When PrMoN2 (space group Pnma) is calculated with r²SCAN, the formation energy is -1.06 eV atom⁻¹.
When DyFeO3 (Pnma) is measured, the formation enthalpy is -1370 kJ/mol, or -2.839 eV/atom (298.15 K, solid-state electrochemical cells and DSC). We ran r2SCAN+U on orthorhombic dysprosium orthoferrite and found that its formation energy is -2.90 eV atom⁻¹.
We ran HSEsol on triclinic Zn8Cd3PbTe12 (space group P1) and found that its formation energy is -0.51 eV atom⁻¹.
As measured, BaTe (Fm-3m) has a formation enthalpy of -64.4 kcal/mol (298 K). We ran r2SCAN+rVV10 on rock-salt barium telluride and found that its formation energy is -2.11 eV atom⁻¹.